Calculated properties

When the Dy-Ag-Cu compound DyAgCu4 in F-43m (+2% (111) biaxial strain) is calculated with DFT-HSE06 (remark: doubtful: the cells may be in different spin or electronic states, so their differences needn't come from the stated change), the total magnetic moment per atom is 0.9 μ_B/atom. In experiments on unstrained DyAgCu4 (AuBe5 type, F-43m), the saturation moment per atom is 1.47 μB (polycrystal, 4.2 K, extrapolated to infinite field, Faraday magnetization).
When AsSeF in P63mc is calculated with BLYP (remark: doubtful: it relaxed to a cell whose proportions differ from the given one's by over 8%), the hole effective mass m_h* harmonically averaged over directions is 2.236 m_e.
When the W-Mo-Co compound WMoCo2 in P4/mmm is calculated with SevenNet-l3i5 (machine-learned potential), the formation energy per atom is 0.0 eV atom⁻¹.
When CdZn5S5Se in P3m1 is calculated with PET-OMAD-S (machine-learned potential) (remark: without LO-TO splitting), the ω_max(Γ) is 345 cm⁻¹.
When the Co-Ni-Fe compound CoNi4Fe3 in Cmm2 is calculated with PBEsol+DMFT, the maximum PM-phase persistent d-shell moment is 2.057 μ_B and the max. instantaneous d moment is 2.488 μ_B.
When the V-Nb compound V5Nb3 in P4/mmm is calculated with TPSS, the N(E) within ~0.2 eV of E_F is 1.609 states/eV per atom.
When cubic perovskite BaFeO3 (uniaxial ε_[001] = +2.4%, ε_⊥ = 0) is calculated with DFT-r2SCAN, the total magnetic moment per atom is 0.8 μ_B/atom. Experiment gives unstrained BaFeO3 (cubic perovskite, Pm-3m) a saturation moment per atom of 0.7 μB (powder, in a saturating field, magnetisation).
We ran DFT-r2SCAN on Ti3Pt4 in I4/mmm and found that its bulk modulus K is 190 GPa.